LiTaO3 (R3c), at p = 12 GPa
functional: PET-OMat-S (machine-learned potential)
volume: 10 Å³ per atom
lab value: LiTaO3 (R3c) at ambient pressure: volume 10.57 Å³/atom (293 K, diffraction)